First-principles data

formula	space group	system	method	remark	result	measured
NaNi3F7	Imma	-	DFT-r2SCAN	-	net magnetic moment 0.0 μB/atom	-
HfZr3N4	P4/mmm	-	SevenNet-l3i5 (machine-learned potential)	-	elastic constant C44 96.74 GPa; Poisson's ratio (Hill average) 0.290; longitudinal speed of sound in a polycrystal 6.865 km/s; transverse speed of sound in a polycrystal 3.733 km/s; elastic Debye temperature 539.8 K	-
TiNbCrN3	P-3m1	P-3m1 order with 33% unlike pairs	DFT-r2SCAN	-	density of states within about 0.4 eV of the Fermi level 0.401 states/eV per atom; spin polarisation near the Fermi level -4.82 %; largest spin moment on one atom 2.498 μB	-
TaRhCo2	P4/mmm, no. 123	-	PET-OMat-S (machine-learned potential)	without LO-TO splitting	highest zone-center phonon frequency 246 cm-1	-
Fe4Co	R-3m	-	DFT-PBEsol	doubtful	lattice constant a 2.405 Å; lattice constant c 29.48 Å; density 9.524 g/cm³; mean distance to the nearest neighbour 2.389 Å; shortest distance from Fe to its first shell of neighbours 2.385 Å; longest distance from Fe to its first shell of neighbours 2.422 Å	-
ordered Cd0.5Zn0.5S	Pmc21, no. 26	-	Stillinger-Weber (force field)	-	bulk modulus 71 GPa	-
ordered W0.5Mo0.5Al5	P312, no. 149	(0001) plane strained biaxially by +2%	EAM (force field)	-	volume 17 Å³/atom	-
Zr3Ti2N5	C2/m	-3% biaxial strain in the (100) plane	SevenNet-0 (machine-learned potential)	-	volume 11 Å³/atom	-
Ga2AlPAs2	Imm2, no. 44	-	DFT-PBE	-	formation energy -0.4 eV/atom	-
Mg2LaNi9	R-3m, no. 166	-	DFT-PBE	doubtful	largest spin moment on one atom 0.006 μB; spin polarisation near the Fermi level -18.90 %	-
Y2Re4SiGeC2	Amm2, no. 38	-3.6% biaxial strain parallel to (001), zero out-of-plane strain	DFT-r2SCAN	doubtful	energy relative to the unstrained cell 67.11 meV/atom	-
modderite (CoAs)	-	-	WC	doubtful: it includes the strain energy of another functional's geometry	formation energy -0.3 eV/atom	formation enthalpy -0.21 eV/atom (298.15 K)
Si2CGe	P3m1, no. 156	pressure: 2 GPa	GFN1-xTB (tight binding)	-	density of states within about 0.2 eV of the Fermi level 0.054 states/eV per atom	-
PbAsO3	Fm-3m	at 2 GPa	HSE06@PBE	-	theoretical band gap 1.2 eV	-
ordered GeSe0.8Te0.2	C2/m, no. 12	pressure: 1 GPa	DFT-PBEsol	-	theoretical band gap 0.0 eV	-
Cu6SbAsSe8	Amm2, no. 38	(001) plane strained biaxially by -0.75%	DFT-r2SCAN	-	density of states within about 0.4 eV of the Fermi level 0.331 states/eV per atom; energy relative to the unstrained cell 0.620 meV/atom; mean in-plane stress, positive in tension -0.556 GPa	-
AuIn4	Ccce, no. 68	-	PBEsol+D3(BJ)	doubtful: it includes the strain energy of another functional's geometry	formation energy -0.1 eV/atom	-
rhombohedral BiFeO3	R3c, no. 161	pressure: 1.5 GPa	DFT-r2SCAN	-	largest spin moment on one atom 3.967 μB	BiFeO3 (R3c) at ambient pressure: ordered moment 3.8 μB (for Fe, approximate)
body-centered cubic Ag	-	-	DFT-r2SCAN	doubtful	density of states within about 0.2 eV of the Fermi level 0.273 states/eV per atom	-
Al4NPAs2	R3m, no. 160	-	DFT-r2SCAN	-	theoretical band gap 0.2 eV	-
Hf2NbN3	Cmmm, no. 65	-	r2SCAN+rVV10	doubtful: it includes the strain energy of another functional's geometry	energy relative to the I4/mmm order 8.436 meV/atom	-
LaFe4Ni5In2	P4/mbm, no. 127	-	DFT-PBE	-	net magnetic moment 1.0 μB/atom	-
rutile MgF2	-	(001) plane strained biaxially by -1.5%	DFT-PBE	-	volume 11 Å³/atom	unstrained MgF2 (P42/mnm): volume 10.88 Å³/atom (diffraction)
ScN	P-6m2, no. 187	-	DFT-PBEsol	-	formation energy -1.6 eV/atom	ScN (Fm-3m): formation enthalpy -284.5 kJ/mol (single crystal, 298 K)